compound, symmetry, system, functional, remark, result, lab value
(100)-oriented CoWZrSi2 surface, "I-4m2, #119", thickness t = 7.5 Å, HSE06, -, electronic DOS in a window of about ±0.2 eV centered on the Fermi energy 0.431 states/eV per atom; spin polarisation near the Fermi level 53.47 %; maximum spin magnetic moment on a single atom 1.746 μB, -
Al2InAs2Sb, "P3m1, #156", "Va_Sb (q = 0) defect (next to 4 In), supercell of 48 atoms", SCAN+rVV10, "doubtful: the moment doesn't fit the electron count, so bands are partly filled on this k-mesh", computed HOMO-LUMO energy gap ΔEHL 0.000 eV, -
TaHf5C2, "P3m1, #156", "O_i (q = 0) defect, 32-atom cell, chemical potentials of the pure elements", SevenNet-l3i5 (machine-learned potential), -, E_f -5.1 eV, -
Ga2Al4N5As, Cm, "neutral Al-on-Ga antisite (next to 4 N), 24-atom cell, from the pure elements", HSE06, doubtful: it includes the strain energy of another functional's geometry, E_f -1.7 eV, -
Fr2Se3, "Cmc21, #36", -, r2SCAN, -, hole eff. mass (directional harmonic avg.) 2.620 mₑ, -
Mo2WSe6, -, sheet, WC, -, electron affinity χ 3.7 eV, -
La2CoSi, R3m, "(11-20) surface, 10.1 Å film", HSE06, -, electronic DOS in a window of about ±0.2 eV centered on the Fermi energy 0.445 states/eV per atom, -
(100)-oriented ZnHgMg2Se4 surface, "I-42m, #121", thickness t = 8.9 Å, HSEsol, -, ionization energy 6.0 eV, -
In8PAs3Sb4, "Pm, #6", "As_In (q = 0) defect (site 8 of 8), 32-atom cell, chemical potentials of the pure elements", r²SCAN+D3(BJ)-ATM, -, E_f 1.8 eV, -
V3Mo5N8, P-3m1, -, PBEsol, -, electronic DOS in a window of about ±0.4 eV centered on the Fermi energy 0.477 states/eV per atom, -
LuVO4, C2/c, "Te substituting for V, 1 in 4", HSE06, -, computed maximum bandgap in the neighbourhood of the Fermi energy 1.895 eV; computed HOMO-LUMO energy gap ΔEHL 1.514 eV; total magnetization of the cell 1 μB; maximum spin magnetic moment on a single atom 0.217 μB, undoped LuVO4 (I41/amd): band gap = 3.87 eV (luminescence excitation spectra)
ZrBrCl, "R3m, #160", -, HSE06+D3(BJ), -, electron effective mass m* 0.66 mₑ, -
(100)-oriented ordered Cd0.5Zn0.5O surface, "Pna21, #33", thickness t = 11.8 Å, HISS, doubtful: it includes the strain energy of another functional's geometry, E_surf 0.9 J m-2, -
Ta5HfC6, "P4/mmm, #123", "Va_C (q = 0) defect (site 2 of 4), supercell of 48 atoms", PBEsol, -, electronic DOS in a window of about ±0.4 eV centered on the Fermi energy 0.304 states/eV per atom, -
Ni5Pt2Co2, "C2/m, #12", -, PBEsol, -, "isotropic aggregate VP 5.494 km/s; speed of sound (shear waves, polycrystal) 2.919 km/s; Debye temperature derived from elastic moduli 429.5 K", -
Al3CoTi4, "Cm, #8", "Ir_Co defect, 1 out of 5", r2SCAN, -, electronic DOS in a window of about ±0.4 eV centered on the Fermi energy 0.872 states/eV per atom, -
(11-20)-oriented NiFe2Mn surface, "P3m1, #156", thickness t = 4.9 Å, r²SCAN+rVV10, -, electronic DOS in a window of about ±0.2 eV centered on the Fermi energy 0.700 states/eV per atom; spin polarisation near the Fermi level -51.28 %; maximum spin magnetic moment on a single atom 4.204 μB, -
IrBaP, "P213, #198", "Va_Ba (q = 0) defect, supercell of 48 atoms", HSE06, -, electronic DOS in a window of about ±0.4 eV centered on the Fermi energy 0.332 states/eV per atom, -
(010)-oriented PdLaMg2 surface, "Cmcm, #63", thickness t = 10.4 Å, MVS, -, electronic DOS in a window of about ±0.2 eV centered on the Fermi energy 0.750 states/eV per atom, -
C14 TaCo2, P63/mmc, -, PBEsol+DMFT, -, largest lasting magnetic moment of any d shell in the paramagnetic regime 0.364 μB; max. d-shell μ_inst 1.513 μB, -
(100)-oriented IrBa2O4 surface, "I4/mmm, #139", thickness t = 4.0 Å, HSE06, doubtful: it includes the strain energy of another functional's geometry, E_surf 0.7 J m-2, -
alpha-MoB2, -, -, HSE12, -, electronic DOS in a window of about ±0.4 eV centered on the Fermi energy 0.366 states/eV per atom, -
MgCu2-type Ni2Ce, -, -, r2SCAN, -, lattice parameter along the a axis 7.119 angstrom, a = 7.19 Å (Cu2Mg type (C15))
MgCd3SeTe3, P3m1, "neutral Cd vacancy (next to 1 Se and 3 Te), 32-atom cell, from the pure elements", SevenNet-l3i5 (machine-learned potential), -, E_f 1.6 eV, -